First-principles data

PET-MAD-S 1.6+D3(BJ) (machine-learned potential) run on gamma-TaNO, -3% [001] uniaxial strain finished: volume = 13.2 A^3/atom; vs observed: unstrained TaNO (C2/m): volume = 13.51 Å³/atom (diffraction)
DFT-PBEsol run on V5Mo3 in P4/mmm finished: volume = 13.7 A^3/atom
rVV10 run on Cd4SeSPo2 in I-4 finished: volume = 33.5 A^3/atom
optB88-vdW run on SnW2Se5Te in Cm finished: volume = 25.3 A^3/atom
MS-B86bl run on NiBaF6 in R-3m finished: volume = 14.6 A^3/atom
DFT-r2SCAN run on Al8Cu2RhTi in P422 finished: volume = 15.5 A^3/atom
r2SCAN+rVV10 run on HfPbSe3Te in P3m1, +1.6% biaxial strain in the (0001) plane finished: volume = 28.5 A^3/atom
DFT-PBEsol run on La3GeSe2 in C2/m finished: volume = 28.2 A^3/atom
Hartree-Fock run on GaAuTe2 in I-42d finished: volume = 32.8 A^3/atom
DFT-PBEsol run on Zn3Ca2Si in R-3m finished: volume = 18.5 A^3/atom
HSE06+D3(BJ) run on TiSn4S4Se6 in P3m1 finished: volume = 22.7 A^3/atom
DFT-r2SCAN run on Cd2Cs3Cl7 in I4/mmm finished: volume = 31.8 A^3/atom